PBE+D3(BJ) run on Pb3ZnO4 (P4mm) finished: static dielectric constant = 16.0
r²SCAN run on ordered Sc0.5Al0.5N (P3m1) finished: static dielectric constant = 11.1
r²SCAN run on GaAl5P3As3 (P3m1) finished: static dielectric constant = 10.2
GGA-PBEsol run on In2GeSiO7 (Cm) finished: static dielectric constant = 11.0
GGA-PBE run on vacancy-ordered double perovskite Rb2TeCl6 (Fm-3m), -3.6% biaxial strain in the (001) plane, other dimensions held finished: static dielectric constant = 8.6
GGA-PBEsol run on YAlO3 (P3m1), -1% biaxial strain parallel to (0001) finished: static dielectric constant = 12.6; vs measured: unstrained YAlO3 (orthorhombic, Pnma): static permittivity = 16 (at 1 MHz)
GGA-PBEsol run on TiPb2SiO6 (Fm-3m) finished: static dielectric constant = 130.0
GGA-PBE run on rock-salt barium sulphide, +1% uniaxial strain parallel to [001] finished: static dielectric constant = 15.3; vs measured: unstrained BaS (Fm-3m): static permittivity = 11.3
GGA-PBEsol run on PbFCl-type SrFCl, +2.4% (001) biaxial strain, out-of-plane dimension fixed finished: static dielectric constant = 10.4; vs measured: unstrained SrFCl (P4/nmm): static permittivity = 7 (along c)
r²SCAN run on ThTi2O6 (thorium titanate) (C2/c), -1% uniaxial strain parallel to [010] finished: static dielectric constant = 33.3
PBE+D3(BJ) run on ordered W0.5Mo0.5S2 (P-6m2), +2% biaxial strain parallel to (0001) finished: static dielectric constant = 12.6
GGA-PBE run on Al2InP3 (P3m1), +2% [1-100] uniaxial strain, lateral dimensions fixed finished: static dielectric constant = 11.7